formula  symmetry  system  functional  remark  result  expt.
rhombohedral KIrSe2  R-3m  -  HLE17  -  CBM effective mass 0.43 mₑ  -
rhombohedral RbK2LaCl6  R3  uniaxial [0001] strain of +3%  DFT (r2SCAN)  -  unit-cell parameter a 7.766 angstrom; mass density 2.345 g cm⁻³; average nearest-neighbor distance ⟨dNN⟩ 2.913 angstrom; minimum first-shell coordination distance d_min of Cl 2.807 angstrom; d_max from Cl to its first coordination shell 3.235 angstrom; average lateral strain -0.887 %  -
triclinic LiAgIn2Se3Te  P1  -  N12  doubtful: it includes the strain energy of another functional's geometry  ΔHf -0.51 eV atom⁻¹  -
cubic IrPS  P213  -  HSE06+BSE  -  real part of the complex refractive index at 589 nm with excitonic effects 3.860  -
hexagonal LaScO3  P-6m2  at the lattice parameters of LaYO3  hybrid DFT (HSE06)  -  calculated Eg 2.89 eV  unstrained LaScO3 (Pnma): band gap = 6.0 eV (onset of optical conductivity)
tetragonal AgIn2AsTe2  I-4m2  -  DFT (PBEsol)  -  C44 22.79 GPa; Poisson's ratio from the Hill-averaged bulk and shear moduli 0.341; speed of sound (longitudinal, polycrystalline) 3.459 km s⁻¹; transverse sound velocity vt of the polycrystalline aggregate 1.698 km s⁻¹; θD^el 180.0 K  -
trigonal HfTiSnO6  P312  under 1.5 GPa  HISS  -  calculated Eg (direct) 4.977 eV  -
trigonal RuSF  P3m1  -  optB86b-vdW  -  ΔHf -0.90 eV atom⁻¹  -